Within r2SCAN meta-GGA, SiSn (P3m1) (-2.25% biaxial strain in the (0001) plane) is found to have a direction-averaged hole mass m_h (harmonic mean) of 0.148 mₑ, a strain energy E_s of 13.85 meV per atom and a mean in-plane stress σ_∥ (positive = tensile) of -3.753 GPa.

PbBi2O6 (P-31m) was studied in DFT (PBEsol), where its direction-averaged hole mass m_h (harmonic mean) equals 0.583 mₑ.

Within WC, trigonal Ga2AlAs2P (P3m1) is found to have a direction-averaged hole mass m_h (harmonic mean) of 0.172 mₑ.

Within DFT-LDA, tetragonal CClN (I4mm) (external pressure of 4.5 GPa) is found to have a direction-averaged hole mass m_h (harmonic mean) of 1.173 mₑ.

wurtzite ZnS (P63mc) (shear strain of +3.6% between the [1-100] and [11-20] directions) was studied in TASK, where its direction-averaged hole mass m_h (harmonic mean) equals 0.579 mₑ. Experiment gives unstrained ZnS (P63mc) a hole mass of 0.49 m_e (in the basal plane, top).

Within mTASK, cubic LiHfIrSn (F-43m) is found to have a direction-averaged hole mass m_h (harmonic mean) of 0.582 mₑ.

trigonal AlSiO3 (P-31m) was studied in r2SCAN meta-GGA, where its direction-averaged hole mass m_h (harmonic mean) equals 0.861 mₑ.

Within mBJ, trigonal SiC (P3m1) (-1% uniaxial strain parallel to [1-100]) is found to have a direction-averaged hole mass m_h (harmonic mean) of 0.642 mₑ and a median optical transition energy of 8.464 eV. As measured, unstrained SiC (α, hexagonal, P63mc) has a hole mass of 1 m_e.

rhombohedral Al4P3As (R3m) was studied in TASK, where its direction-averaged hole mass m_h (harmonic mean) equals 0.396 mₑ.

orthorhombic perovskite KNbO3 was studied in mTASK (remark: doubtful), where its direction-averaged hole mass m_h (harmonic mean) equals 1.640 mₑ.

monoclinic C2H2N4O12 (P21/c) ((010) in-plane biaxial strain of +2.4%, no out-of-plane cell relaxation) was studied in HSE06+D3(BJ) (remark: doubtful), where its direction-averaged hole mass m_h (harmonic mean) equals 4.230 mₑ.

Within r2SCAN meta-GGA, pavonite (AgBi3S5) ((100) in-plane biaxial strain of +3%, no out-of-plane cell relaxation) is found to have a direction-averaged hole mass m_h (harmonic mean) of 0.851 mₑ, a strain energy E_s of 13.33 meV per atom and a mean in-plane stress σ_∥ (positive = tensile) of 2.696 GPa.

Within r2SCAN meta-GGA, orthorhombic SrHfO3 (Cmcm) (-2% uniaxial strain parallel to [100]) is found to have a direction-averaged hole mass m_h (harmonic mean) of 2.379 mₑ, a strain energy E_s of 2.107 meV per atom and a uniaxial stress (tension positive) of -1.657 GPa.

Within DFT (PBEsol), orthorhombic MgCu2SiSe4 (Pmn21) ((010) in-plane biaxial strain of +4.5%, no out-of-plane cell relaxation) (remark: doubtful) is found to have a direction-averaged hole mass m_h (harmonic mean) of 0.295 mₑ.

Within optB88-vdW, tetragonal K2MgCl2I2 (I4/mmm) is found to have a direction-averaged hole mass m_h (harmonic mean) of 1.049 mₑ.

hexagonal Li2NbVS4 (P-6m2) was studied in r2SCAN meta-GGA (remark: doubtful: the gap is so narrow that the bands may be inverted), where its direction-averaged hole mass m_h (harmonic mean) equals 0.817 mₑ.

Within HLE16, LaYO3 (Imma) (+1% biaxial strain in the (100) plane) is found to have a direction-averaged hole mass m_h (harmonic mean) of 1.560 mₑ.

Within HSE06 hybrid DFT, KF5 (I41/amd) (remark: doubtful) is found to have a direction-averaged hole mass m_h (harmonic mean) of 0.470 mₑ.

Within SG4, GaAl4Sb2As3 (I-4m2) is found to have a direction-averaged hole mass m_h (harmonic mean) of 0.181 mₑ, a G_Hill of 33.72 GPa, a modulus of elasticity (Hill average) of 86.23 GPa, a C11 of 118.0 GPa and a C12 of 29.21 GPa.

rhombohedral Ba6MoWO12 (R-3) (biaxial ε_∥ = -1%, (10-10) plane) was studied in DFT (PBEsol) (remark: doubtful), where its direction-averaged hole mass m_h (harmonic mean) equals 3.673 mₑ.

SrTiV2O8 (C2/m) was studied in AK13, where its direction-averaged hole mass m_h (harmonic mean) equals 2.682 mₑ.

tetragonal BeMg3S4 (I-42m) was studied in r2SCAN meta-GGA, where its direction-averaged hole mass m_h (harmonic mean) equals 0.677 mₑ.

Within DFT-LDA, Ruddlesden-Popper Ba2SnO4 (I4/mmm) (+2% uniaxial strain along [110], other dimensions held) (remark: doubtful) is found to have a direction-averaged hole mass m_h (harmonic mean) of 1.967 mₑ.

Within r2SCAN meta-GGA, Sr3In4O9 (R32) (remark: doubtful) is found to have a direction-averaged hole mass m_h (harmonic mean) of 1.962 mₑ.

orthorhombic Au2HgGeS4 (Pmn21) was studied in WC (remark: doubtful), where its direction-averaged hole mass m_h (harmonic mean) equals 0.800 mₑ.

Within r2SCAN meta-GGA, LiTiRhSn (F-43m) (remark: doubtful) is found to have a direction-averaged hole mass m_h (harmonic mean) of 0.925 mₑ.

Within WC, rhombohedral Mg2Zn3S2Te3 (R3m) is found to have a direction-averaged hole mass m_h (harmonic mean) of 0.293 mₑ.

Within SCAN+rVV10, rhombohedral LaFBr2 (R3m) is found to have a direction-averaged hole mass m_h (harmonic mean) of 0.928 mₑ.

Within DFT (PBEsol), orthorhombic In2O3 (Cmcm) is found to have a direction-averaged hole mass m_h (harmonic mean) of 2.581 mₑ.

triclinic C2H2BClF3N (P-1) was studied in rVV10 (remark: doubtful), where its direction-averaged hole mass m_h (harmonic mean) equals 4.304 mₑ.

Within r2SCAN meta-GGA, Hf2RuPdP2 (P-4m2) is found to have a direction-averaged hole mass m_h (harmonic mean) of 0.609 mₑ, a G_Hill of 53.66 GPa, a modulus of elasticity (Hill average) of 145.5 GPa, a C11 of 256.8 GPa and a C12 of 109.9 GPa.

rhombohedral In2Al5P7 (R3m) was studied in DFT (PBEsol), where its direction-averaged hole mass m_h (harmonic mean) equals 0.352 mₑ.